Simulation summary

| formula | symmetry | system | functional | remark | result | experiment |
|---|---|---|---|---|---|---|
| HfCoSiGe | Pm | - | r²SCAN | - | density of states within about 0.2 eV of the Fermi level 0.456 states/eV per atom | - |
| CdCr2S4 thiospinel | - | - | HSEsol | - | largest spin moment on one atom 2.821 μB | ordered moment 3 μB (normal cubic spinel, single crystal, for Cr, 2 K, SQUID magnetometry) |
| alpha-cristobalite SiO2 | - | -2% uniaxial strain along [001] | GGA-PBEsol | - | volume 14.5 Å³ per atom | unstrained SiO2 (P41212): volume 14.11 Å³/atom (10 K, diffraction) |
| Rb4GaVF12 | P-3m1 | +3% uniaxial strain along [0001] | GGA-PBEsol | doubtful | hole mass (harmonic mean over directions) 6.285 m_e | - |
| cubic FePtNi6 | #225 | -2% biaxial strain in the (111) plane | GGA-PBE | - | volume 11.4 Å³ per atom | - |
| rhombohedral ScBiAl2O6 | #146 | -0.8% uniaxial strain along [1-100] | GGA-PBE | doubtful | hole mass (harmonic mean over directions) 1.671 m_e | - |
| orthorhombic WCr2B3 | #38 | +2% biaxial strain in the (001) plane | GGA-PBEsol | - | volume 9.2 Å³ per atom | - |
| Tl2SeBr6 | Fm-3m | - | LDA | - | volume 28.4 Å³ per atom | - |
| orthorhombic InAl2N3 | #36 | -1% biaxial strain in the (001) plane | GGA-PBE | - | hole mass (harmonic mean over directions) 0.622 m_e; energy relative to the unstrained cell 2.972 meV/atom; mean in-plane stress, positive in tension -3.835 GPa | - |
| cubic Ti2VPt | #225 | - | r²SCAN | - | bulk modulus 163 GPa | - |
| tetragonal InPS4 | #82 | -0.75% biaxial strain in the (100) plane | HSE06@PBE | - | calculated band gap 3.40 eV | unstrained InPS4 (I-4): band gap 3.44 eV |
| Ba2LaCu2TlO7 | Pmm2 | +1% uniaxial strain along [001], other dimensions held | MACE-MPA-0 (machine-learned potential) | - | energy relative to the unstrained cell 0.743 meV/atom; uniaxial stress, positive in tension 1.553 GPa | - |
| orthorhombic Fe3Ni2 | #69 | +0.5% biaxial strain in the (001) plane | rSCAN | - | magnetic moment 1.87 μB per atom | unstrained Fe0.6Ni0.4 (alloy, Fm-3m): saturation moment per atom 1.673 μB (5 K, SQUID magnetometry) |
| monoclinic In8P7As | #8 | -1% biaxial strain in the (010) plane | GGA-PBE | - | electron effective mass 0.03 electron masses | - |
| trigonal SnSeTe | #164 | - | r2SCAN+rVV10 | - | density of states within about 0.2 eV of the Fermi level 0.507 states/eV per atom | - |
| LiAuPbN2 | P-4m2 | - | PET-OMat-S (machine-learned potential) | - | formation energy 0.70 eV per atom | - |
| orthorhombic PbSO4 | #31 | - | GGA-PBE | - | bulk modulus 31 GPa | PbSO4 (Pnma): bulk modulus 59 GPa (synchrotron X-ray diffraction in a diamond anvil cell) |
| FeAlO3 | R32 | at 2 GPa | LDA | - | largest spin moment on one atom 3.821 μB | - |
| HfSSe | - | 2D sheet, +0.5% biaxial strain in its plane | r²SCAN | doubtful | ionization energy 6.19 eV | - |
| Hf2VS6 | P-3m1 | - | GGA-PBE | doubtful: it includes the strain energy of another functional's geometry | formation energy -1.35 eV per atom | - |
| tetragonal SnPbGe2 | #115 | - | MACE-MPA-0 (machine-learned potential) | - | shear modulus (Hill average) 14.79 GPa; Young's modulus (Hill average) 39.09 GPa; elastic constant C11 60.85 GPa; elastic constant C12 19.19 GPa; elastic constant C13 29.75 GPa; elastic constant C33 48.79 GPa | - |
| GeSiCSn | P3m1 | - | GGA-PBE | - | density of states within about 0.2 eV of the Fermi level 0.063 states/eV per atom | - |
| orthorhombic MgMnSeTe | #25 | - | PBEsol+U | not the ground state | magnetic moment 1.25 μB per atom | - |
| orthorhombic MnCoPtNi | #74 | -2% biaxial strain in the (001) plane | MACE-MPA-0 (machine-learned potential) | - | energy relative to the unstrained cell 14.31 meV/atom; mean in-plane stress, positive in tension -9.113 GPa | - |